We ran HSE06 hybrid DFT on orthorhombic AlPt in Pmma and found that its enthalpy of formation is -1.10 eV per atom. Measurements on AlPt (P213) find a formation enthalpy of -199.9 kJ/mol, or -1.036 eV/atom (quoted from the de Boer and Pretorius compilations).